Computed values

We ran r2SCAN on FePd₆ (R-3m, rhombohedral) (remark: the magnetic order is undecided) and found that its largest atomic moment is 3.60 μB, its magnetisation is 0.54 T, its size of the spin polarisation at Fermi level is 2 % and its lead of parallel spins over the best other order is 2 meV per magnetic atom.

We ran r2SCAN on NaAlTe₂ (I4/mcm, tetragonal) and found that its electronic permittivity by r2SCAN is 6.62.

When KTi4Se8 (R-3m) is calculated with r²SCAN+rVV10, the shear modulus is 16 GPa and the Young's modulus is 39 GPa.

When YMoN₃ (C2/c, monoclinic) is calculated with r2SCAN, the magnetic moment is 0.00 μB/atom.

When BaAl₄ (I4/mmm, tetragonal) is calculated with r2SCAN, the formation energy is -0.28 eV/atom. Experimentally, it has a formation enthalpy of -28 kcal/mol, or -0.243 eV/atom (298 K).

When Li₂Ta₄O₁₁ (R-3c, rhombohedral) is calculated with r²SCAN+rVV10, the formation energy is -3.01 eV/atom.

We ran r²SCAN, for the best-conducting or the mean polarisation on Sr₂Au₃Bi (Fmmm, orthorhombic) (remark: above a zero of ε1 at 0.55 eV that is too damped to count) and found that its energy of the lowest plasmon for the best-conducting or the mean polarisation is 9.09 eV.

When NaTaSiO₅ (C2/c, monoclinic) is calculated with HSE06, the calculated least direct gap is 5.50 eV.

When FeSn4 (P4/mmm) is calculated with r2SCAN, the volume is 24.2 Å³/atom.

We ran r2SCAN on the (116) surface of Sr4Cd3Tl (I4/mmm) and found that its surface energy is 0.63 J/m2.

We ran r²SCAN+rVV10 on Y₄Cu₃Sb₈ (I-42m, tetragonal) (nonmagnetic calculation) and found that its density is 7.11 g/cm³, its cohesive energy is 4.23 eV/atom and its states at Fermi level is 0.275 per eV per atom.

When AgSn₂Te₃ (Immm, orthorhombic) is calculated with r2SCAN, the bulk modulus is 50 GPa.

We ran r2SCAN on Ti₃Mn₂Hg (P4/mmm, tetragonal) and found that its density is 7.83 g/cm³, its energy above competing phases is -2 meV/atom, its cohesive energy is 3.62 eV/atom and its states at Fermi level is 0.78 per eV per atom.

When Ca₃GeN₃ (3-2-12) (R-3, rhombohedral) is calculated with r2SCAN, the ionization potential is 2.93 eV.

When ordered Hg₀.₂₅Zn₀.₇₅Te (I-42m, tetragonal) is calculated with an optimally tuned hybrid with spin-orbit coupling, the calculated band gap is 1.59 eV.

We ran HSE06 on CuCr2O4 (I41/amd) and found that its largest atomic moment is 2.43 μB, its magnetisation is 0.00 T and its lead of parallel spins over the best other order is -11 meV per magnetic atom. Experimentally, it has an ordered moment of 2.61 μB (for Cr, the total of its ferrimagnetic and antiferromagnetic components, at 2 K, by neutron diffraction, on a powder) and a saturation moment per atom of 0.071 μB (tetragonal spinel (c/a < 1), approximate).

When Ti₆IrGa (210) (Pm-3, cubic) is calculated with LDA, the surface energy is 2.28 J/m2.

We ran r2SCAN on Cu₂GaAlTe₂S₂ (C2, monoclinic) and found that its lattice thermal conductivity in its best direction at 300 K by the Boltzmann equation in r2SCAN is 5.36 W/(m K).

When the (101) surface of LiMg2InTe4 (I-42m) is calculated with r²SCAN+rVV10, the surface energy is 0.51 J/m2.

When L21 Co₂TiSi is calculated with r²SCAN, for the best-conducting or the mean polarisation (remark: above a zero of ε1 at 0.62 eV that is too damped to count), the energy of the lowest plasmon for the best-conducting or the mean polarisation is 20.33 eV.

We ran HSE06 on BaSrNBr (R3m, rhombohedral) and found that its volume is 26.8 Å³/atom.

When the (010) surface of ZrTa2C2 (Immm) is calculated with r2SCAN, the surface energy is 2.29 J/m2.

When epsilon-niobium mononitride (10-12) is calculated with r2SCAN, the work function is 3.73 eV. In experiments on NbN (phase not stated), the work function is 3.92 eV.

We ran r²SCAN+rVV10 on ordered Cd₀.₂₅Zn₀.₇₅S (331) (P-43m, cubic) (remark: may be polar) and found that its surface energy is 0.82 J/m2.